Calculated properties

With HSE06@PBE, we obtain for a free-standing 2D crystal of indium(II) selenide (InSe) a calculated smallest direct gap of 2.721 eV.
Calculations on orthorhombic HgZn$_{3}$Se$_{2}$Te$_{2}$ (space group Pmm2) ((001) plane strained biaxially by +1%) with PBE+D3(BJ) yield a calculated smallest direct gap of 0.321 eV.
When ZnTe (F-43m) is measured, the band gap is 2.26 eV (298 K). Calculations on ZnTe (space group F-43m) with GGA-PBE yield a calculated smallest direct gap of 1.072 eV.
With HSE06@PBE, we obtain for GaAlN2 (space group P3m1) (+1.5% biaxial strain in the (0001) plane) a calculated smallest direct gap of 4.021 eV.
In experiments on unstrained LaAlO3 (perovskite, R-3c), the band gap is 5.6 eV. With HSE06@PBE, we obtain for cubic perovskite lanthanum aluminium oxide (-1.5% strain applied along the [111] axis) a calculated smallest direct gap of 5.245 eV.
Experimentally, CsCl (CsCl type, Pm-3m) has a band gap of 8.3 eV (mostly low-temperature values). Calculations on rock-salt CsCl (space group Fm-3m) with HSE06@PBE yield a calculated smallest direct gap of 6.349 eV.
Measurements on NbNO (P21/c) find a band gap of 2.1 eV (film). With LAK, we obtain for tetragonal NbNO (space group I4$_{1}$md) ((001) plane strained biaxially by +3%) a calculated smallest direct gap of 1.832 eV.
With HSE, we obtain for cubic rubidium hexafluoronickelate(IV) (Rb$_{2}$NiF$_{6}$) (space group Fm-3m) ((001) plane strained biaxially by +1%) a calculated smallest direct gap of 4.400 eV.
In the lab, C (Fd-3m) shows a smallest direct gap of 7.3 eV (ultraviolet reflectance with Kramers-Kronig analysis). Calculations on orthorhombic carbon (C) (space group Cmcm) with B3LYP yield a calculated smallest direct gap of 5.256 eV.
With GGA-PBEsol, we obtain for tetragonal CaYScO$_{4}$ (space group I4mm) a calculated smallest direct gap of 3.509 eV.
Calculations on HfGeO4 (space group P-4m2) with GW (G₀W₀@PBE) yield a calculated smallest direct gap of 2.498 eV.
When SiO2 (P42/mnm) is measured, the optical gap is 8.75 eV (single crystal, 290 K, optical absorption threshold). With PW91, we obtain for rutile-type silicon(IV) oxide a calculated smallest direct gap of 5.402 eV.
When SiC (3C, F-43m) is measured, the smallest direct gap is 6.0 eV (298 K). Calculations on 2H-SiC (space group P63mc) with GFN1-xTB (tight binding) yield a calculated smallest direct gap of 4.221 eV.
Calculations on Pb2HfTiO6 (space group Fm-3m) with r²SCAN yield a calculated smallest direct gap of 2.954 eV.
Calculations on orthorhombic Na$_{3}$RbF$_{4}$ (space group Cmmm) with HSE06@PBE yield a calculated smallest direct gap of 7.510 eV.
Calculations on tetragonal In$_{2}$PAs (space group P-4m2) ((001) plane strained biaxially by -0.5%) with SCAN yield a calculated smallest direct gap of 0.473 eV.